Computed values

Experimentally, unstrained ZnS (P63mc) has a volume of 19.81 Å³/atom (diffraction). With PBE, we obtain for hexagonal ZnS (biaxial ε∥ = -2.4%, (0001) plane) a volume per atom of 19.5 Å3/atom. Calculations on ordered GaP0.75As0.25 [Cm, monoclinic] with PBE+D3 (remark: doubtful: it includes the strain energy of another functional's geometry) yield a formation energy of -0.40 eV per atom. Measurements on Mg (P63/mmc) at ambient pressure find a volume of 23.79 Å³/atom (diffraction). With PET-MAD-S 1.6 (machine-learned potential), we obtain for hcp Mg (at p = 1 GPa) a volume per atom of 22.2 Å3/atom. Calculations on ordered MgSn0.5Si0.5Sb2 [I-4, tetragonal] with PBEsol+D3(BJ) yield a calculated lowest direct band-gap energy E_dir of 0.662 eV. With MACE-MPA-0 (machine-learned potential), we obtain for In2AlPAs2 [P3m1, trigonal] a formation energy of -0.30 eV per atom. In the lab, unstrained VAu4 (I4/m) shows a saturation moment per atom of 0.2 μB (approximate, one of several experimental values). With PBE, we obtain for VAu4 [I4/m, tetragonal] (biaxial ε∥ = -1.2%, (110) plane) a total magnetic moment per atom of 0.39 Bohr magnetons per atom. With vdW-DF-cx, we obtain for V2MnFe [P4/mmm, tetragonal] a formation energy of -0.25 eV per atom. Calculations on ordered Sn0.5Si0.5O2 [I-4, tetragonal] with HSEsol yield a calculated lowest direct band-gap energy E_dir of 5.105 eV. As measured, InOF (Fddd) has a volume of 12.48 Å³/atom (diffraction). Calculations on InOF [Fddd, orthorhombic] with r²SCAN+rVV10 yield a volume per atom of 12.5 Å3/atom. As measured, In0.5Ga0.5P (phase not stated) has a band gap of 1.83 eV (p-type layer in tandem cell). Calculations on CuAu-type In0.5Ga0.5P (under uniaxial strain of +1.5% in the [110] direction) with GW (G0W0 from PBE) yield a calculated energy gap of 1.62 eV. With PBE, we obtain for hcp Ru [P6_3/mmc, hexagonal] (biaxially strained by -2.4% in the (10-10) plane, cell otherwise fixed) a mean nearest-neighbour (NN) spacing of 2.606 Å, a minimum first-shell coordination distance d_min of Ru of 2.606 Å and a maximum distance from Ru to its first-shell neighbors of 2.705 Å. Calculations on Mg2VO4 [Fd-3m] (spins alternating (001) planes) with LAK yield a maximum site-projected spin moment of 1.007 μB. With PBE, we obtain for K4ZnPAs [R3m, rhombohedral] an elastic stiffness coefficient c33 of 39.84 GPa and an elastic stiffness coefficient c44 of 4.60 GPa. Calculations on TiSi2C3 [P3m1, trigonal] with r²SCAN+rVV10 yield a volume per atom of 10.6 Å3/atom. In experiments on Ga2AlN3 (alloy, P63mc), the band gap is 4.09 eV (film, photoluminescence peak). Calculations on Ga2AlN3 [P6_3mc, hexagonal] (+2.25% [0001]/[11-20] shear strain) with PBE0@PBE yield a calculated lowest direct band-gap energy E_dir of 4.477 eV. With PBEsol, we obtain for PbZrTa2Se8 [Cm] (remark: doubtful: the gap is so narrow that the bands may be crossed or inverted) a calculated lowest direct band-gap energy E_dir of 0.472 eV. Calculations on CdCrSSe [R3m, rhombohedral] with AM05 yield a total magnetic moment per atom of 0.00 Bohr magnetons per atom. In experiments on TiO2 (P42/mnm), the volume is 10.38 Å³/atom (diffraction). With AM05, we obtain for TiO2-II a volume per atom of 10.2 Å3/atom. Calculations on FeCo2NiB4 [Pm, monoclinic] (biaxial ε∥ = +1%, (010) plane) with LDA (remark: doubtful) yield a DOS within ~0.2 eV of EF of 0.270 states/eV per atom. Calculations on CsCl-type YAg with PET-OMat-S (machine-learned potential) yield a polycrystalline longitudinal sound velocity of 3.872 km s⁻¹, a transverse acoustic velocity vT in polycrystalline form of 2.035 km s⁻¹ and a Debye temperature (elastic) of 234.2 K. Calculations on TaMoS2Te2 [P-6m2, hexagonal] (under uniaxial strain of +1.6% in the [0001] direction) with PBEsol yield a DOS within ~0.2 eV of EF of 0.688 states/eV per atom. With LDA, we obtain for Sn2NF4I [Pmmm, orthorhombic] a DOS within ~0.2 eV of EF of 0.688 states/eV per atom. As measured, HgAl2S4 (I-4) at ambient pressure has a volume of 22.07 Å³/atom (diffraction). Calculations on HgAl2S4 [I-4] (at 2 GPa) with SevenNet-0 (machine-learned potential) yield a volume per atom of 22.4 Å3/atom. With PBEsol, we obtain for NbVN2 [Pmm2, orthorhombic] (biaxial ε∥ = +2.25%, (001) plane) a maximum distance from N to its first-shell neighbors of 2.196 Å and a strain perpendicular to the (001) plane of -1.207 %.